Computed values

compound  symmetry  system  method  formation energy per atom [eV atom⁻¹]  experimental value
hexagonal As6Cl2O21Pb7  P63/m  -  r2SCAN+rVV10  -1.40  -
Ta3Os2Ir5Cu10  P4/mmm  -  GGA-PBE  -0.21  -
AcMnSi  I41md  -  r²SCAN  -0.50  -
orthorhombic F2HNa  Pnma  nonmagnetic calculation  GGA-PBE  -2.21  F2HNa (R-3m): formation enthalpy -920.5 kJ/mol (298.15 K, evaluated thermochemical table)
ZrTiCo2  Fm-3m  no spin  r²SCAN  -0.14  -
TlAgOF2  Pnma  -  r²SCAN  -1.27  -
BaMnF3  Pm-3m  -  r2SCAN+U  -2.81  -
orthorhombic Cl3CsCu2  Cmcm  -  r2SCAN+rVV10  -1.21  -
Cr2V3Se6  P-31m  -  r²SCAN  -0.93  -
YbI2  P63mc  -  r2SCAN+rVV10  -1.74  -
NaAu2Zn3  P6/mmm  -  r²SCAN  -0.27  -
BaGa2Ge2  I4/mmm  -  r²SCAN  -0.39  -